Computed values

rhombohedral MnPbSTe (space group R3m) by GGA-PBEsol (remark: not the ground state) -> net spin moment 1.25 μB/atom
Ca4Ni9O17 (space group C2) by r²SCAN -> net spin moment 0.47 μB/atom
hexagonal CrPb (space group P6_3/mmc) by GGA-PBE (remark: not the ground state) -> net spin moment 1.73 μB/atom
D03 Fe3Ga (space group Fm-3m) by SCAN -> net spin moment 1.90 μB/atom
cubic Fe3RhN (space group Pm-3m), (111) biaxial strain, ε = -0.8% by r²SCAN -> net spin moment 1.94 μB/atom; vs expt.: unstrained Fe3RhN (Pm-3m): saturation moment per atom = 1.66 μB (powder, saturation magnetisation)
trigonal LuScMn2O6 (space group P-3m1) by PW91 -> net spin moment 0.77 μB/atom
monoclinic MnGa2As3O12 (space group C2) by r²SCAN -> net spin moment 0.22 μB/atom
trigonal Bi2MnGeTe5 (space group P3m1) by LDA (VWN) -> net spin moment 0.56 μB/atom
cubic Rh2VSn (space group Fm-3m) by GGA-PBEsol -> net spin moment 0.62 μB/atom
GdLaNi4 (space group F-43m), on the lattice of GdLaPt4 by GGA-PBEsol -> net spin moment 1.17 μB/atom
MnCoB8 (space group P2/m), -1.5% biaxial strain in the (001) plane by GGA-PBE -> net spin moment 0.10 μB/atom
monoclinic PdNi (space group C2/m) by GGA-PBEsol -> net spin moment 0.53 μB/atom